Computed values

PbHgS in P3m1 | DFT (LDA) | median energy of optical excitations: 2.566 eV
Ni3Co5 in Cmmm, ε_[100] = +2.25%, uniaxial | SCAN+rVV10 | density of states N(E) averaged over approximately E_F ± 0.2 eV: 0.792 states/eV per atom | spin polarization near E_F: -65.55 % | largest atomic spin magnetic moment: 1.996 Bohr magnetons
AgCuPS4 in I-4 | PET-OMat-S (machine-learned potential) | volume: 22.0 Å³ per atom
Au5Fe in C2/m | PET-OMat-S (machine-learned potential) | formation enthalpy: 0.06 eV/atom
Ag4MgCaSi2S8 in Amm2 | r2SCANh | calculated electronic band gap: 2.56 eV
Sn10SSeTe8 in C2/m | PET-OMat-S (machine-learned potential) (remark: without LO-TO splitting) | highest phonon wavenumber at q = 0 (without LO–TO splitting): 158 1/cm
AlPd2Y in P63/mmc | MS-PBEl | volume: 18.8 Å³ per atom
Al3CoCu2 in P4/mmm | SevenNet-l3i5 (machine-learned potential) (remark: doubtful: it relaxed to a cell whose proportions differ from the given one's by over 8%) | lowest zone-center optical phonon frequency (negative if imaginary): 87.52 1/cm
Cr3Zn in Cmmm | MS-PBEl | calculated electronic band gap: 0.00 eV
Ta8Co2AlGa in P422, -1% biaxial strain in the (001) plane | r2SCAN+rVV10+SOC | density of states N(E) averaged over approximately E_F ± 0.4 eV: 0.739 states/eV per atom
NiPt5Ge3 in Amm2, pressurized to 12 GPa | MS-PBEl | density of states N(E) averaged over approximately E_F ± 0.2 eV: 0.253 states/eV per atom
Pd5V4Nb in P4/mmm | DFT-r2SCAN | density: 9.579 g cm⁻³ | ⟨d_NN⟩: 2.696 Å | cell parameter a: 2.697 Å | unit-cell parameter c: 19.75 Å | mean bond length between the Pd site and its 12 nearest neighbours: 2.730 Å
Au8WNb in P4/m | DFT-PBEsol | formation enthalpy: 0.16 eV/atom
paraelectric barium monoaluminate, ε_[0001] = -1.2%, uniaxial | PET-MAD-S 1.6 (machine-learned potential) | strain energy: 1.326 meV/atom | uniaxial stress (tension positive): -2.377 GPa
Ga2NP in Pmn21 | DFT-r2SCAN | shear modulus (VRH average): 72.33 GPa | Young's modulus (Voigt–Reuss–Hill average): 180.9 GPa | Hill-averaged Poisson ratio: 0.251 | estimated Vickers hardness (empirical correlation): 10.92 GPa | v_L (polycrystal): 6.616 km s⁻¹ | polycrystalline transverse sound velocity: 3.816 km s⁻¹
Cu2In in C2/m | r2SCAN-L | density of states N(E) averaged over approximately E_F ± 0.2 eV: 0.265 states/eV per atom
Cs2CdClI3 in Immm | BEEF-vdW | formation enthalpy: -1.47 eV/atom
Al8P2As4BiSb in I-42m | DFT-r2SCAN | effective mass of electrons: 0.32 m₀
SnSe in Pm-3m | optPBE-vdW | density of states N(E) averaged over approximately E_F ± 0.2 eV: 0.499 states/eV per atom
GaV3C in Pm-3m | DFT-r2SCAN | volume: 12.6 Å³ per atom
In5Ti4Sc in P4/mmm | PET-OMat-S (machine-learned potential) (remark: without LO-TO splitting) | highest phonon wavenumber at q = 0 (without LO–TO splitting): 227 1/cm
TiB in Pnma, +1.2% biaxial strain in the (010) plane | rVV10 | volume: 10.9 Å³ per atom [experiment: unstrained TiB (Pnma): volume 10.67 Å³/atom (diffraction)]
CuAg4Ba2Ge3 in P-4m2, +1.5% equibiaxial strain in (001), other strain components zero | optB86b-vdW (remark: doubtful) | density of states N(E) averaged over approximately E_F ± 0.2 eV: 0.444 states/eV per atom
W3ReSe7Te in P3m1 | r2SCAN+D3(BJ) | density of states N(E) averaged over approximately E_F ± 0.4 eV: 0.194 states/eV per atom | shear modulus (VRH average): 35.51 GPa | Young's modulus (Voigt–Reuss–Hill average): 86.17 GPa | second-order elastic constant C11: 175.0 GPa | second-order elastic constant C12: 31.60 GPa | second-order elastic constant C13: 15.43 GPa